First-principles data

SevenNet-l3i5 (machine-learned potential) gives Ca3BN3 in P4/mmm, tetragonal an average volume per atom of 14.9 Å³ per atom. Experiment gives it a volume of 14.78 Å³/atom (diffraction).

DFT-PBEsol gives ordered CdTe0.25S0.75 in Cm, monoclinic a density of 5.185 g/cm3, an average nearest-neighbour interatomic distance of 2.564 Å, a length of lattice vector a of 15.66 Å, a lattice parameter b of 4.250 Å, a c lattice constant of 7.325 Å and a β angle of the conventional unit cell of 117.8 °.